First-principles data

## MgZnTe2 (P-4m2), +1% biaxial strain in the (001) plane, other dimensions held
HSE results
computed minimum direct band gap: 2.416 eV

## GaAl2As3 (P3m1)
LDA results
computed minimum direct band gap: 0.928 eV

## fluorite CdF2 (Fm-3m), +1.6% biaxial strain in the (001) plane, other dimensions held
HSE06@PBE results
computed minimum direct band gap: 5.523 eV
experiment: unstrained CdF2 (Fm-3m): smallest direct gap 8.7 eV

## zinc-blende ZnSe, +2% [001] uniaxial strain
HSE06@PBE results
computed minimum direct band gap: 2.305 eV
experiment: unstrained ZnSe (cubic, F-43m): band gap 2.67 eV (300 K)

## calcium magnesium nitride (P-3m1), -2.4% equibiaxial strain in (0001)
HSE results
computed minimum direct band gap: 3.445 eV
experiment: unstrained CaMg2N2 (trigonal P-3m1): band gap 3.2 eV (powder, 300 K, diffuse reflectance)

## α-alane (aluminum hydride), +2% equibiaxial strain in (10-10)
LDA results
computed minimum direct band gap: 2.132 eV
experiment: unstrained AlH3 (R-3c): optical gap 3.72 eV (powder, UV-vis diffuse reflectance absorption edge)

## zinc-blende aluminum arsenide, -1.2% [110] uniaxial strain
GW (G₀W₀@PBEsol) results
computed minimum direct band gap: 2.853 eV
experiment: unstrained AlAs (F-43m): smallest direct gap 3.1 eV (0 K, at zone centre)

## ordered Sc0.5Al0.5N (P4/nmm), +1.6% equibiaxial strain in (001)
RPBE results
computed minimum direct band gap: 0.360 eV

## antifluorite sodium selenide, +1% equibiaxial strain in (110)
HSE06@PBE results
computed minimum direct band gap: 2.860 eV

## antifluorite rubidium sulfide, +2.4% equibiaxial strain in (110)
HSE results
computed minimum direct band gap: 3.308 eV

## rock-salt KCl (Fm-3m)
GW (G₀W₀@PBEsol) results
computed minimum direct band gap: 8.113 eV
experiment: band gap 8.4 eV (rocksalt)

## wurtzite zinc oxide, at 4 GPa
HSE06@PBE results
computed minimum direct band gap: 2.632 eV
experiment: ZnO (P63mc) at ambient pressure: band gap 3.37 eV (300 K)

## zinc-blende InP (F-43m), +1% biaxial strain in the (111) plane
HSE06@PBE results
computed minimum direct band gap: 1.171 eV
experiment: unstrained InP (F-43m): band gap 1.29 eV (298 K)

## half-Heusler NbRuSb (F-43m)
GGA-PBEsol results
computed minimum direct band gap: 1.403 eV

## rock-salt BaS (Fm-3m)
GLLB-SC results
computed minimum direct band gap: 4.628 eV
experiment: smallest direct gap 3.94 eV (NaCl structure, 2 K, at X)

## zinc-blende silicon carbide, at 9 GPa
GW (G₀W₀@PBE) results
computed minimum direct band gap: 5.687 eV
experiment: SiC (cubic, F-43m) at ambient pressure: smallest direct gap 6.0 eV (300 K)